- baddeleyite (ZrO2): PBE0@PBE calculated band gap 6.30 eV [experiment: band gap 5.5 eV]
- N2 O1 Ti2 (space group Cmc2_1), -1% [100] uniaxial strain: HSE03 calculated band gap 2.97 eV
- sodium silver bromide (NaAg4Br5) (space group C2/m), (001)-plane biaxial strain: +2.4%, cell clamped out of plane: WC calculated band gap 1.02 eV
- willemite-II Si3N4, (111) in-plane biaxial strain of -1.5%: PBE0@PBE calculated band gap 6.22 eV [experiment: unstrained Si3N4 (amorphous): band gap 5.0 eV (approximate value)]